Calculated properties

| Compound | Symmetry | Case | Functional | Remark | Result | measured |
|---|---|---|---|---|---|---|
| YCI | - | neutral Y-on-I antisite in a sheet, 24-atom cell | GGA-PBEsol | doubtful | vacuum work function 4.47 eV | - |
| Zr3WCo2Si3 | Amm2, orthorhombic | - | PW91 | - | average DOS within approximately ±0.4 eV of the Fermi level 0.577 states/eV per atom | - |
| (100) tetragonal hafnium dioxide surface | - | 9.0 Å film | revPBE | - | E_vac − E_CBM 1.75 eV | HfO2 (phase not stated): electron affinity = 2.7 eV |
| cristobalite silicon dioxide | P4_12_12, tetragonal | - | SCAN | - | theoretical bandgap 6.32 eV | SiO2 (phase not stated): band gap = 9.0 eV (indirect) |
| ZrTi3Si8 | Cm | - | revPBE | - | average DOS within approximately ±0.4 eV of the Fermi level 0.278 states/eV per atom | - |
| HfZr3O8 | I-42m | neutral Zr vacancy (site 1 of 2), 24-atom cell | GGA-PBE | doubtful | average nearest-neighbor outward relaxation at the defect site 0.129 angstrom; largest displacement magnitude among host-lattice atoms 0.185 angstrom | - |
| Ag3NbS4 | P-43m, cubic | - | PET-MAD-S 1.6+D3(BJ) (machine-learned potential) | - | K0 23 GPa | - |
| WSTe | - | neutral S-on-Te antisite (S_Te) in a sheet, 36-atom cell | GLLB-SC | - | theoretical largest eigenvalue gap in the neighborhood of the Fermi level 1.550 eV; theoretical gap between the highest occupied and lowest unoccupied levels 1.550 eV | - |
| In2AlPAs2 | Cm | neutral Al-on-P antisite, 36-atom cell | GGA-PBE | doubtful | total spin magnetic moment of the cell 0.245 Bohr magnetons; largest local magnetic moment (spin contribution) 0.017 Bohr magnetons | - |
| InBTeF4 | F-43m | (110) surface, 13.6 Å film | GGA-PBE | doubtful: the gap is so narrow that the bands may be crossed or inverted | theoretical direct band gap 0.297 eV | - |
| (10-10) Li2HCl surface | R-3m, rhombohedral | 5.8 Å film | r²SCAN | - | E_vac − E_CBM 1.31 eV | - |
| stannic oxide | P6_3/mmc, hexagonal | - | MACE-MPA-0 (machine-learned potential) | - | volume per atom 30.0 Å³ per atom | SnO2 (P42/mnm): volume = 11.91 Å³/atom (diffraction) |